DFT results

Q: What does DFT-PBE give for a (11$\bar{2}$0)-oriented surface of CdSe$_{2}$Zn [No. 156] (10.5-Å-thick slab)?
A: The surface energy γ is 0.2 J/m^2.

Task: estimate the HSE06@PBE result for a (11-20) film of InGaSb2 (about 9 Å thick).
Answer: calculated energy band gap 1.4 eV

Task: estimate the DFT-r2SCAN result for GaIn$_{3}$Se$_{4}$ [No. 121].
Answer: formation energy from the elements -0.6 eV/atom

Task: estimate the DFT-PBEsol result for Cd$_{2}$Te$_{3}$Zn [No. 44].
Answer: mean atomic volume 32 Å^3/atom

Q: What does DFT-r2SCAN give for the (0001) surface of rhombohedral LaOF [R-3m] (6.7 Å film)?
A: The surface energy γ is 0.9 J/m^2.

Q: What does DFT-PBEsol give for a (010)-oriented surface of CoGeNiSi [No. 26] (17.5-Å-thick slab)?
A: The surface energy γ is 2.2 J/m^2.

Task: estimate the SevenNet-0 (machine-learned potential) result for Al$_{9}$NbTaTi [No. 8].
Answer: Voigt–Reuss–Hill shear modulus 26.42 GPa, Young's modulus E in the Hill approximation 73.81 GPa, maximum phonon frequency at Γ (simulation cell) 330.6 1/cm, alloy formation enthalpy from the C2/m parent compounds TiNb$_{2}$Al$_{9}$ and TiTa$_{2}$Al$_{9}$ -0.107 meV/atom, polycrystalline Poisson's ratio ν (Hill average) 0.397 and longitudinal sound speed in the polycrystalline material 5.625 km/s

Task: estimate the DFT-HSE06 result for the (001) surface of hexagonal La2O3 [P-3m1] (6.0 Å film).
Answer: calculated direct gap E$_{g}$,dir 5.291 eV
As measured, La2O3 (C-form, Ia-3) has an optical gap of 5.6 eV (film, onset of strong absorption, UV absorption edge).

Q: What does DFT (LDA) give for a neutral Mn vacancy in beta-MnO2 [P42/mnm] (24-atom cell)?
A: The density of states within about 0.4 eV of the Fermi energy is 0.519 states/eV per atom, the near-E$_{F}$ spin polarization is -13.61 %, the total spin moment m$_{s}$ of the cell is 3.178 μB and the maximum site-projected spin moment is 1.822 μB.

Q: What does WC give for a (001)-oriented slab of MoW (parent-cubic {110} orientation, thickness of about 13 Å, with replacement of the outermost molybdenum by niobium) (remark: doubtful: the average over energy may be far from the value at the Fermi level itself, and can even change the other way)?
A: The density of states within about 0.2 eV of the Fermi energy is 0.728 states/eV per atom.

Task: estimate the PBEsol0 result for thortveitite-type Mn$_{2}$O$_{7}$V$_{2}$ (remark: not the ground state).
Answer: calculated energy band gap 2.1 eV
When Mn2O7V2 (C2/m) is measured, the band gap is 1.75 eV (beta, monoclinic thortveitite-like, powder, UV-vis diffuse reflectance).

Task: estimate the DFT-PBE result for GeHfO$_{8}$Ti$_{2}$ [No. 21].
Answer: mean atomic volume 12 Å^3/atom

Q: What does DFT (LDA) give for ZrTiS6 [Pm]?
A: The bulk modulus B$_{0}$ is 49 GPa.

Task: estimate the DFT-r2SCAN result for a 2D sheet of SeTeZr [No. 156] (layer number N = 1).
Answer: work function 4.9 eV

Task: estimate the DFT-PBE result for a (001)-oriented surface of NTi (4.2-Å-thick slab).
Answer: density of states within about 0.2 eV of the Fermi energy 0.572 states/eV per atom

Q: What does DFT-PBEsol give for GaAl [Aem2] (remark: doubtful)?
A: The mean Fermi velocity ⟨v$_{F}$⟩ is 6.930 10⁵ m/s.